Simulation summary

r2SCAN meta-GGA gives pyrochlore lutetium stannate a calculated density of 8.50 g/cc, an E_hull (compound itself excluded from the hull) of -18 meV atom⁻¹ and a cohesive energy of 5.98 eV per atom.
r²SCAN+D4 gives AsTeSe2 in P1 a shear modulus G of 4 GPa and a tensile modulus of 11 GPa.
r²SCANh gives lanthanum gallium aluminum oxide (LaGa28Al3O48) in No. 1 a total magnetic moment per atom of 0.00 Bohr magnetons per atom.
HSE06+D3 gives mercury cadmium zinc sulfide (Hg2CdZnS4) in No. 82 a calculated direct gap E_g^dir of 1.51 eV, a calculated SOC-corrected band gap of 1.50 eV, a calculated density of 6.32 g/cc and an E_hull (compound itself excluded from the hull) of 10 meV atom⁻¹.
r2SCAN meta-GGA gives thulium iridium germanide (Tm5Ir4Ge10) in No. 127 a calculated density of 10.97 g/cc, an E_hull (compound itself excluded from the hull) of -4 meV atom⁻¹ and a density of states at the Fermi energy of 0.33 per eV per atom.
r2SCAN meta-GGA gives intermetallic Ir2VSn in No. 139 a maximum local magnetic moment of 1.53 Bohr magnetons, a J_s of 0.00 T, a magnitude of the spin polarization at the Fermi level of 0.00 % and a lowest energy among non-FM spin configurations, referenced to FM of -4 meV per magnetic atom.
r2SCAN meta-GGA predicts that the (301) surface of YCoO3 in Pnma (no spin) (remark: may be polar) has a surface formation energy of 1.91 J m-2.
r2SCAN meta-GGA predicts that Sc2Rh3Au3 in Pmmm has a total magnetic moment per atom of 0.00 Bohr magnetons per atom.
r2SCAN meta-GGA predicts that iron telluride (Fe3Te4) in No. 148 has an E_f of -0.04 eV per atom.
r2SCAN meta-GGA predicts that cobalt sulfoantimonide in No. 198 has a calculated direct gap E_g^dir of 0.99 eV. In the lab, CoSbS (Pbca) shows a band gap of 0.69 eV (polycrystal, Arrhenius slope of the intrinsic resistivity above 700 K).
r²SCAN+rVV10 gives cadmium diarsenide in No. 14 a bulk modulus K of 50 GPa.
r2SCAN meta-GGA predicts that the (0 2 1) surface of intermetallic Ac7Rh5 in No. 63 has a WF of 2.37 eV.
r2SCAN meta-GGA gives C_i in zirconium niobium carbide (ZrNb5C6) in No. 12 a net cell magnetic moment change ΔM for one added C atom of 0.00 Bohr magnetons.
HSE06 hybrid DFT predicts that bismuth gold oxide (BiAuO2) in No. 11 has a calculated VBM–CBM gap of 1.85 eV.
RPBE predicts that scandium titanium nitride (Sc2TiN3) in No. 12 (slab: large) has a RPBE-calculated oxygen adsorption energy ΔE_O* of 0.027 eV.
r²SCAN+rVV10 gives scandium selenide (Sc3Se) in No. 62 a bulk modulus K of 69 GPa.